Ca4O5Zn in I4/mmm, +1.6% [001] uniaxial strain, lateral dimensions fixed by GGA-PBE → mean nearest-neighbour distance 2.289 Å, d_min(Zn–first shell) 2.211 Å, first-shell Zn bond distance (max.) 2.393 Å
GaSb in P4/mmm by r2SCAN meta-GGA → average DOS within approximately ±0.2 eV of the Fermi level 0.431 states/eV per atom
LiBeN in P21/c by GGA-PBEsol → average volume per atom 8.4 Å³/atom [measured: volume 8.58 Å³/atom (diffraction)]
Ba2WO5 in Pnma, on the lattice of Sr2WO5 by HSE06@PBE → theoretical band gap 4.55 eV [measured: unstrained Ba2WO5 (Pnma): band gap 3.9 eV (powder, UV-vis diffuse reflectance)]
Ag5CuSn2 in Pmm2, -1.5% [100] uniaxial strain by SevenNet-l3i5 (machine-learned potential) → energy relative to the unstrained structure 0.547 meV per atom, axial stress under uniaxial loading (tensile positive) -0.644 GPa
P2V in C2/m by GGA-PBE → formation energy per atom -0.65 eV atom⁻¹
C2SiZr in P6_3mc, lattice fixed to that of TiSiC2 by optB88-vdW → theoretical band gap 0.81 eV
AuNiPdSn in P3m1, (11-20) biaxial strain, ε = +2.4% by PET-MAD-S 1.6 (machine-learned potential) → energy relative to the unstrained structure 7.563 meV per atom, direction-averaged in-plane stress σ_ip (positive for tension) 2.568 GPa
HfVSiGe in Pmm2 by BLYP → average DOS within approximately ±0.2 eV of the Fermi level 0.833 states/eV per atom
HgS2Zn in P3m1 by Stillinger-Weber (force field) → lowest optical-branch frequency at the BZ center (negative for an imaginary mode) 74.46 cm-1
Hf2Mo3N8Ti3 in Pm, +1.5% [001] uniaxial strain, lateral dimensions fixed by GGA-PBE → theoretical band gap 0.00 eV
Pb7C4Ge3 in R3m, at 3 GPa by GGA-PBE → average volume per atom 23.5 Å³/atom
cubic Laves phase Al2La in Fd-3m by PET-OMat-S (machine-learned potential) (remark: without LO-TO splitting) → ω_max(Γ) 316 cm-1
Nb2S5 in I4/mmm by GFN1-xTB (tight binding) → average volume per atom 32.6 Å³/atom
FeGaMo in I4mm, +3.6% [001] uniaxial strain by r2SCAN meta-GGA (remark: doubtful) → average DOS within approximately ±0.2 eV of the Fermi level 0.704 states/eV per atom, mean Fermi velocity ⟨v_F⟩ 3.097 10⁵ m/s
rocksalt HLi by GLLB-SC → theoretical band gap 6.36 eV
NaNdO6Zr2 in Fm-3m by MACE-MPA-0 (machine-learned potential) → lowest optical-branch frequency at the BZ center (negative for an imaginary mode) -276.1 cm-1
La2MoSbSe2 in P-4m2, at 2 GPa by DFT-LDA → average DOS within approximately ±0.2 eV of the Fermi level 0.739 states/eV per atom
AlInSe3 in Cm by HSE06@PBE → theoretical direct band gap 1.631 eV
OSb2Te2 in P4/nmm by PBE+D4 → average volume per atom 26.2 Å³/atom
B3N4Sb in P-6m2, lattice fixed to that of AlB3N4 by DFT-LDA → average DOS within approximately ±0.2 eV of the Fermi level 0.210 states/eV per atom
BaCrSTe in Pmm2 by WC → magnetic moment 1.00 μB/atom
Co5HgO6 in P3m1, external pressure of 8 GPa by GGA-PBE → lattice parameter along the a axis 3.088 Å, lattice parameter c 16.91 Å, D_calc 7.032 g cm⁻³, mean nearest-neighbour distance 1.914 Å, average of the 4 shortest interatomic distances from the Hg site 2.418 Å
NiPdSi in F-43m by GGA-PBEsol → average DOS within approximately ±0.2 eV of the Fermi level 0.584 states/eV per atom, mean Fermi velocity ⟨v_F⟩ 6.938 10⁵ m/s